DFT results

β′-MoO<sub>3</sub> was studied in evGW0@r2SCAN (remark: doubtful: the k-mesh, or the interpolation on it, may be too coarse), where its calculated widest gap near the Fermi level equals 2.227 eV and its calculated gap between filled and empty levels equals 2.227 eV. Experimentally, MoO3 (orthorhombic alpha-MoO3, Pnma) has a band gap of 3.2 eV.

Within LDA, a neutral Se vacancy in Mg2Cd2S3Se (R3m) (32-atom cell) is found to have a calculated widest gap near the Fermi level of 1.210 eV and a calculated gap between filled and empty levels of 1.210 eV.

N substituting for O in Pd2OCl2 (I41/amd) (25% N) was studied in HSE06, where its calculated widest gap near the Fermi level equals 1.428 eV, its calculated gap between filled and empty levels equals 0.649 eV, its net spin moment of the cell equals 1 μB and its largest spin moment on one atom equals 0.189 μB.

Within r²SCAN, V substituting for Zr in K2Ag2ZrTe4 (C222) (1 in 4) is found to have a calculated widest gap near the Fermi level of 0.479 eV and a calculated gap between filled and empty levels of 0.479 eV.